DFT results

According to PET-OMat-S (machine-learned potential), 2H-InAs has a volume of 29.7 Å^3/atom. Experiment gives InAs (F-43m) a volume of 27.79 Å³/atom (diffraction).

At the rev-vdW-DF2 level, VSnPtSe₆ (P3m1, #156) shows a volume of 22.5 Å^3/atom.